Computed values

When CdMg3S3Se3Zn2 (Cm, #8) is calculated with PET-MAD-S 1.6 (machine-learned potential), the V/N is 23.7 Å³ per atom.

When WIrO4 (P21/c) is calculated with GGA-PBE (remark: without LO-TO splitting), the highest-frequency Γ mode without LO–TO splitting is 715 cm⁻¹.

We ran GGA-PBE on CaNa2O12V4 (P4/nbm, #125) and found that its V/N is 14.7 Å³ per atom.

When MgZnO2 (P-4m2) is calculated with GGA-PBEsol, the lattice constant a is 3.251 Å, the c lattice constant is 4.485 Å, the density is 4.264 g/cm3, the mean nearest-neighbour (NN) spacing is 1.971 Å and the mean bond length at the Mg site for 4-fold coordination is 1.967 Å.

When Ga4In2P3Sb3 (Pmm2, #25) is calculated with r2SCAN+SOC, the electronic DOS in a window of about ±0.4 eV centered on the Fermi energy is 0.029 states/eV per atom.

We ran PBE+D3(BJ) on a two-dimensional (2D) nanosheet of SSe3Sn2 (Cm, #8) (3 monolayers) and found that its cleavage energy Ecl is 0.36 J/m².

When a NiRuTa4(100) slab (I422, #97) (6.3 Å thick layer) is calculated with GGA-PBE, the mean nearest-neighbour (NN) spacing is 2.564 Å, the z_max − z_min of the slab's atomic positions is 4.401 Å and the minimum distance between any two atoms is 2.512 Å.

When an AuSi3Sr(100) slab (I4mm, #107) (4.4 Å thick layer) is calculated with GGA-PBEsol, the electronic DOS in a window of about ±0.2 eV centered on the Fermi energy is 0.533 states/eV per atom.

When a neutral Li interstitial (Li_i) in S4VW (P-6m2, #187) (supercell size: 24 atoms) is calculated with r2SCAN+D3(BJ) (remark: doubtful: the cells may differ in a second way, such as a distortion that only some of them made, so their differences needn't come from the stated change), the max. displacement of host atoms is 0.936 Å.

We ran GGA-PBE on an Al2AsGaP2(11-20) slab (P3m1, #156) (5.9 Å thick layer) and found that its calculated energy gap is 0.36 eV.

When Bi2Te3 (R-3m, #166) is calculated with PBE+D3(BJ), the V/N is 33.6 Å³ per atom. Measurements on Bi2Te3 (R-3m) find a volume of 33.87 Å³/atom (diffraction).

We ran GGA-PBE on Cd on the vanadium site (Cd_V) in Al3O6V (R3, #146) (site fraction 1/4) and found that its energy of substitution is 2.77 eV.

We ran rVV10 on a two-dimensional (2D) nanosheet of FeMnSSe (Pmm2, #25) (2 monolayers) (remark: doubtful: the run may have ended in a false, metastable or unconverged electronic or spin state) and found that its total magnetic moment per atom is 0.44 μ_B/atom.

We ran PET-MAD-S 1.6+D3(BJ) (machine-learned potential) on In2SeS (R3m) and found that its V/N is 27.7 Å³ per atom.

We ran r2SCAN+D3(BJ)-ATM on a neutral Nb-on-Al antisite defect (NbAl) in AlNbO4 (Pbcn, #60) (48-atom supercell, referenced to the pure elements) (remark: doubtful: it includes the strain energy of another functional's geometry) and found that its formation enthalpy is 3.14 eV.

When a two-dimensional (2D) nanosheet of ReS4W is calculated with GGA-PBE, the E_vac − EF is 4.30 eV.

We ran LDA (VWN) on a slab model of the (10-10) surface of Bi2LaLi3 (thickness ~12 Å, In replacing the outermost Li atoms) and found that its electronic DOS in a window of about ±0.2 eV centered on the Fermi energy is 0.357 states/eV per atom.

When a SeTa2(100) slab (P4/nmm, #129) (8.4 Å thick layer) is calculated with GGA-PBE, the surface energy per unit area is 1.78 J/m².

We ran GGA-PBE on Ga3In2Sb5 (R3m) (remark: doubtful) and found that its electronic DOS in a window of about ±0.4 eV centered on the Fermi energy is 0.052 states/eV per atom.

When a neutral Mo-on-Se antisite defect (MoSe) (site 3 of 3) in Mo4SSe3Te4 (P3m1, #156) (48-atom supercell, referenced to the pure elements) is calculated with PET-OMat-S (machine-learned potential) (remark: doubtful: it includes the strain energy of another functional's geometry), the formation enthalpy is 4.74 eV.

When an Al2Cu(10-10) slab (P-3m1, #164) (12.3 Å thick layer) is calculated with GGA-PBEsol, the surface energy per unit area is 1.27 J/m².

We ran r²SCAN on Mo2W (P-3m1, #164) and found that its V/N is 15.8 Å³ per atom.

When Ce2SiGe (Pmn21) is calculated with MACE-MPA-0 (machine-learned potential), the frequency of the lowest Γ-point optical mode (negative values denote imaginary frequencies) is 65.11 cm⁻¹.

When cubic perovskite NbO3Sr (Pm-3m, #221) is calculated with r²SCAN, the incompressibility is 190 GPa.

We ran HSEsol on a sheet of ZrSeS (remark: doubtful) and found that its EA is 4.97 eV.

When an AlGa3N4(11-20) slab (P3m1, #156) (6.3 Å thick layer) is calculated with DFT-LDA (remark: doubtful: it includes the strain energy of another functional's geometry), the surface energy per unit area is 2.12 J/m².

We ran WC on a NiSi(100) slab (Pmmn, #59) (10.4 Å thick layer) (remark: doubtful: it includes the strain energy of another functional's geometry) and found that its surface energy per unit area is 1.72 J/m².

When a CoNbPb(110) slab (F-43m, #216) (4.2 Å thick layer) is calculated with GGA-PBE, the surface energy per unit area is 1.56 J/m².

We ran GGA-PBE on BrCaCl2Cs (P4/mmm, #123) and found that its highest zone-center phonon frequency of the computed cell is 240.4 cm⁻¹.

We ran GGA-PBE on a CdSSe2Zn2(010) slab (Cm, #8) (4.1 Å thick layer) and found that its EA is 3.62 eV.

We ran GGA-PBE on N substituting for O (next to 2 Ru and 1 W) in WRuO4 (Cmmm) (under -2% of biaxial strain in the (010) plane ({110} on the underlying tetragonal axes), 1 in 16) and found that its electronic DOS in a window of about ±0.4 eV centered on the Fermi energy is 0.444 states/eV per atom.

We ran GGA-PBE on Ge6SiTaTi4 (P2, #3) (remark: doubtful: it includes the strain energy of another functional's geometry) and found that its E_form is -0.34 eV/atom.